Simulation summary

calcium manganese selenide (Ca₂MnSe₃) (Cmcm), ferromagnetic configuration / DFT (r2SCAN) / net spin moment: 0.83 μB/atom
rhodochrosite (MnCO3) (R-3c), +1% uniaxial strain along [0001] / DFT-PBEsol / net spin moment: 0.00 μB/atom
Ru4Co2PtNi (Amm2) / DFT (r2SCAN) / net spin moment: 0.73 μB/atom
intermetallic Fe₆CoPt₂Ni₃ (P4mm) / vdW-DF2 / net spin moment: 1.63 μB/atom
intermetallic Ti₂Cu₃Ga (Cmmm) / BLYP / net spin moment: 0.29 μB/atom
intermetallic FeCoPt (Pnma) / DFT (r2SCAN) / net spin moment: 1.73 μB/atom
inverse Heusler Mn₂CoGe / DFT (LDA) / net spin moment: 0.75 μB/atom; vs measured: saturation moment per atom 0.7475 μB (polycrystal, 5 K, SQUID)
intermetallic YZr₂Co₄Zn (R3̄m) / TM / net spin moment: 0.24 μB/atom
NpOSe (P4/nmm), ε_[100] = +0.8%, uniaxial / hybrid DFT (HSE06) (remark: doubtful: the cells may be in different spin or electronic states, so their differences needn't come from the stated change) / net spin moment: 1.00 μB/atom
CoNb (Pm-3m), on the lattice of CoV / hybrid DFT (HSE06) / net spin moment: 0.92 μB/atom
Co3Zn2B2 (Cmmm) / DFT (r2SCAN) / net spin moment: 0.46 μB/atom
Na2MnF6 (P-31m), spins alternating (0001) planes / r2SCAN+rVV10 / net spin moment: 0.00 μB/atom
intermetallic Sc₃CoPt₂ (P4/mmm), P = 4 GPa / DFT (r2SCAN) (remark: doubtful) / net spin moment: 0.15 μB/atom
intermetallic FePt₃ (R3̄m) / optB88-vdW / net spin moment: 0.89 μB/atom; vs measured: FePt3 (disordered fcc, Fm-3m): saturation moment per atom 1 μB (disordered by cold working, low temperature)
uranium cobalt sulfide (U₂CoS₅) (C2/c), +3% biaxial strain parallel to (001) / PBEsol+SOC / net spin moment: 0.49 μB/atom
manganese cobalt telluride (MnCo₄Te₆) (R3̄), -3% biaxial strain parallel to (0001) / GAM (remark: not the ground state) / net spin moment: 0.32 μB/atom
hexagonal MnFeGe / DFT (r2SCAN) / net spin moment: 1.95 μB/atom
Fe2PtNi9 (P4/mmm) / DFT-PBEsol / net spin moment: 0.93 μB/atom
Ti₃CrCN (Amm2), spin-parallel state / DFT-PBEsol / net spin moment: 0.06 μB/atom
chromium platinum phosphide (CrPt₅P) (P4/mmm), (100)-layered antiferromagnetic order / DFT-PBEsol / net spin moment: 0.00 μB/atom
Hf4Mn (Ibam) / DFT (r2SCAN) / net spin moment: 0.24 μB/atom
TiVSTe₃ (P3m1) / hybrid DFT (HSE06) / net spin moment: 0.28 μB/atom
manganese zinc indium nitride (MnZn₂InN) (P4/mmm) / DFT-PBEsol (remark: doubtful) / net spin moment: 0.61 μB/atom
RbCeS2 (R-3m) / r2SCAN+SOC / net spin moment: 0.25 μB/atom